First-principles data

We ran DFT-HSE06 on Ga2Al3P4As in Imm2, No. 44 (at 8 GPa) and found that its theoretical smallest direct gap is 2.127 eV.
We ran B1WC on NaTlCu2Te2 in P-3m1 and found that its theoretical smallest direct gap is 1.603 eV.
When CaTl2I4 in C2/m, No. 12 (at 2 GPa) is calculated with DFT-HSE06, the theoretical smallest direct gap is 3.529 eV.
When OsO4 in I-42m (at 8 GPa) is calculated with r2SCAN+D3(BJ), the theoretical smallest direct gap is 3.296 eV.
We ran SCAN0 on AlBP2 in P3m1, No. 156 (-2% uniaxial strain along [11-20]) and found that its theoretical smallest direct gap is 2.950 eV.
We ran DD-r2SCANH on RbCs2NbO4 in I-42m, No. 121 and found that its theoretical smallest direct gap is 6.687 eV.
When B4P3Sb in Amm2, No. 38 (+1.5% uniaxial strain along [001]) is calculated with AM05, the theoretical smallest direct gap is 0.617 eV.
When BaY2O4 in Fd-3m (+0.75% biaxial strain in the (110) plane) is calculated with DFT-PBEsol, the theoretical smallest direct gap is 3.675 eV.
When ZnWN2 in P63/mmc (-1.5% biaxial strain in the (10-10) plane) is calculated with SCAN, the theoretical smallest direct gap is 1.836 eV.
We ran DFT-HSE06 on Al3As2Sb in P3m1, No. 156 and found that its theoretical smallest direct gap is 1.486 eV.
We ran HSEsol on MgCdZnO3 in P-3m1, No. 164 (-3% uniaxial strain along [0001], other dimensions held) and found that its theoretical smallest direct gap is 2.798 eV.
When TaVN2 in P31m, No. 157 is calculated with DFT-HSE06 (remark: doubtful), the theoretical smallest direct gap is 0.669 eV.
When Fr2Li3Cl5 in C2/m, No. 12 is calculated with DFT-HSE06, the theoretical smallest direct gap is 6.053 eV.
We ran DFT-HSE06 on Sc3InN4 in Cmmm, No. 65 and found that its theoretical smallest direct gap is 1.868 eV.
When InGaAl4N3P3 in Cm, No. 8 is calculated with DFT-HSE06, the theoretical smallest direct gap is 1.219 eV.
We ran r2SCAN+rVV10 on Al2S2ClBr in Cm, No. 8 (+1.2% biaxial strain in the (010) plane) and found that its theoretical smallest direct gap is 3.844 eV.
When CsTiO6Cl in P312, No. 149 is calculated with DSH, the theoretical smallest direct gap is 4.972 eV.
We ran DFT-HSE06 on PtSe2 in Fd-3m (on the lattice of PtS2) and found that its theoretical smallest direct gap is 1.259 eV.
We ran DFT-PBEsol on HgZn2Te3 in P3m1 and found that its theoretical smallest direct gap is 0.236 eV.
When tetragonal MgF2 (started as rutile) is calculated with r2SCANh, the theoretical smallest direct gap is 9.191 eV. When MgF2 (P42/mnm) is measured, the optical gap is 11.8 eV (single crystal, approximate one-photon absorption edge).
When MgZn2O3 in I4/mmm, No. 139 (at 6 GPa) is calculated with evGW@r2SCAN (remark: doubtful: differences from other cells or methods may come from unequal k-meshes, smearings or other settings), the theoretical smallest direct gap is 5.674 eV. In experiments on MgZn2O3 (alloy, P63mc), the band gap is 3.99 eV (film, optical transmission).
When Pb2SeTe in P-6m2, No. 187 is calculated with DFT-PBEsol, the theoretical smallest direct gap is 0.824 eV. Measurements on PbSe0.5Te0.5 (alloy, Fm-3m) find a band gap of 0.3 eV (300 K, optical gap).
We ran DFT-HSE06 on Al4NP3 in P-4m2, No. 115 (on the lattice of Ga4NP3) and found that its theoretical smallest direct gap is 1.785 eV.
We ran DFT-HSE06 on MgS in P42/mnm, No. 136 (-1% biaxial strain in the (110) plane) and found that its theoretical smallest direct gap is 4.516 eV.
When RbNaZnS2 in C2/c, No. 15 is calculated with r2SCAN+D3(BJ)-ATM, the theoretical smallest direct gap is 2.938 eV.
When Pb2SiS4 in P21/m, No. 11 is calculated with DFT-HSE06, the theoretical smallest direct gap is 2.583 eV.
When ScAlN2 in R3m (at 4 GPa) is calculated with DFT-HSE06, the theoretical smallest direct gap is 4.405 eV.
We ran DFT-HSE06 on CsRbCa2P2 in P4mm, No. 99 and found that its theoretical smallest direct gap is 2.578 eV and its hole mass (harmonic mean over directions) is 0.937 m_e.
We ran GW (G0W0 from HSE06) on Zr3S4Se2 in P3m1 and found that its theoretical smallest direct gap is 2.254 eV.
When SnSi3 in R-3m is calculated with HSE12s, the theoretical smallest direct gap is 0.899 eV.
When SrY2F8 in C2/m, No. 12 (-1.5% uniaxial strain along [001], other dimensions held) is calculated with DFT-HSE06, the theoretical smallest direct gap is 9.502 eV.
When Mg2Hg3STe4 in R3m, No. 160 is calculated with DFT-HSE06, the theoretical smallest direct gap is 0.338 eV.